DFT results

1. rhombohedral InScN2 [R-3m, no. 166], at a pressure of 8 GPa: MACE-MPA-0 (machine-learned potential) average volume per atom 11.6 Å3/atom
2. trigonal ZnPbMgS3 [P3m1, no. 156]: PBEsol average volume per atom 19.4 Å3/atom
3. rhombohedral AlCuSSe [R3m, no. 160], -2.25% isotropic strain within the (11-20) plane: PBE average volume per atom 20.3 Å3/atom
4. monoclinic SiC (silicon carbide) [Cm, no. 8]: Tersoff (force field) (remark: doubtful: it relaxed to a cell whose proportions differ from the given one's by over 8%) average volume per atom 11.3 Å3/atom [measured: SiC (24-layer polytype, R3m): volume 10.37 Å³/atom (diffraction)]
5. monoclinic PdCo3 [C2/m, no. 12]: MEAM (force field) average volume per atom 12.2 Å3/atom
6. PtNiGe2 [Pmn21]: PBEsol average volume per atom 14.8 Å3/atom
7. rhombohedral CoFeSr3O6 [R-3c, no. 167]: PBE+U average volume per atom 13.1 Å3/atom
8. trigonal Ge5Si [P-3m1, no. 164]: PBE average volume per atom 23.5 Å3/atom
9. trigonal LaCe2O3 [P-3m1, no. 164]: SevenNet-0 (machine-learned potential) average volume per atom 16.1 Å3/atom
10. monoclinic GeC5Si2 [Cm, no. 8], under uniaxial strain of -2% in the [100] direction: GFN1-xTB (tight binding) average volume per atom 9.8 Å3/atom
11. MgZn3O4 [Pm]: PBE average volume per atom 12.3 Å3/atom
12. rock-salt zirconium monosulfide [Fm-3m, no. 225]: revPBE average volume per atom 18.1 Å3/atom [measured: ZrS (P4/nmm): volume 19.88 Å³/atom (diffraction)]
13. PbSrHfTiO6 [F-43m]: r²SCAN average volume per atom 13.0 Å3/atom
14. tetragonal Al4As3PO16 [I-4, no. 82], under uniaxial strain of -1.5% in the [001] direction: PBE average volume per atom 16.7 Å3/atom
15. trigonal Al3Ga2ScN6 [P3m1, no. 156]: PBEsol average volume per atom 11.4 Å3/atom
16. delta2-molybdenum mononitride, at a pressure of 10 GPa: optB86b-vdW average volume per atom 9.7 Å3/atom [measured: MoN (P63mc) at ambient pressure: volume 10.01 Å³/atom (diffraction)]